{"compound": "C4H10Br2CuN10", "space_group": "P-1", "method": "BEEF-vdW", "remark": "doubtful: it includes the strain energy of another functional's geometry", "enthalpy of formation [eV/atom]": 0.0}
{"compound": "Pb2 Sn1 Te4 Zn1", "space_group": "C2/m, no. 12", "method": "SevenNet-l3i5 (machine-learned potential)", "remark": "without LO-TO splitting", "maximum zone-center phonon frequency (no LO-TO splitting) [cm⁻¹]": 114}
{"compound": "BaNbP2", "space_group": "R-3m", "method": "rev-vdW-DF2", "frequency of the lowest Γ-point optical mode (negative values denote imaginary frequencies) [cm⁻¹]": 82.35}
{"compound": "Al3 As2 B1 P2", "space_group": "Cmm2, no. 35", "method": "TASK", "computed VBM–CBM gap [eV]": 1.3}
{"compound": "Nb5 Pb1", "space_group": "Cmmm, no. 65", "method": "PET-OMat-S (machine-learned potential)", "bulk modulus B [GPa]": 152}
{"compound": "HfCrN", "space_group": "P4/nmm", "method": "r2SCAN+rVV10", "electronic density of states near the Fermi level (within about 0.2 eV) [states/eV per atom]": 0.489}
{"compound": "MoCl3 (molybdenum trichloride)", "space_group": "Pm-3m, no. 221", "method": "SCAN", "reflectance (589 nm) [%]": 16.52, "n(589 nm)": 0.462, "optical extinction coefficient at a wavelength of 589 nm": 0.277, "n(193 nm)": 1.784, "optical extinction coefficient at a wavelength of 193 nm": 1.546}
{"compound": "Ge1 O3 Sn1", "space_group": "R-3, no. 148", "system": "+2% [11-20] uniaxial strain", "method": "HSE06 hybrid DFT", "computed minimum vertical band gap [eV]": 3.891}
{"compound": "Cr1 Ga2 O8 Te1", "space_group": "Cmmm, no. 65", "system": "biaxially strained by +1.2% in the (001) plane", "method": "r2SCAN meta-GGA", "lattice parameter a [angstrom]": 6.359, "b [angstrom]": 6.603, "unit-cell edge length c [angstrom]": 5.948, "mass density [g/cm3]": 5.945, "mean NN distance [angstrom]": 1.920, "minimum first-shell distance around Ga [angstrom]": 1.950}
{"compound": "Br1 Cl3 O2 Re2", "space_group": "C2, no. 5", "method": "DFT-LDA", "electronic density of states near the Fermi level (within about 0.2 eV) [states/eV per atom]": 0.644}
{"compound": "Cd1 O3 Sr2", "space_group": "Immm, no. 71", "method": "HSE06 hybrid DFT", "lattice parameter a [angstrom]": 3.529, "b [angstrom]": 5.053, "unit-cell edge length c [angstrom]": 10.51, "mass density [g/cm3]": 5.946, "mean NN distance [angstrom]": 2.440}
{"compound": "PbTiO3", "space_group": "R-3c", "method": "r2SCAN meta-GGA", "volume [Å3/atom]": 12, "observed": "PbTiO3 (P4mm): volume = 12.62 Å³/atom (298 K, diffraction)"}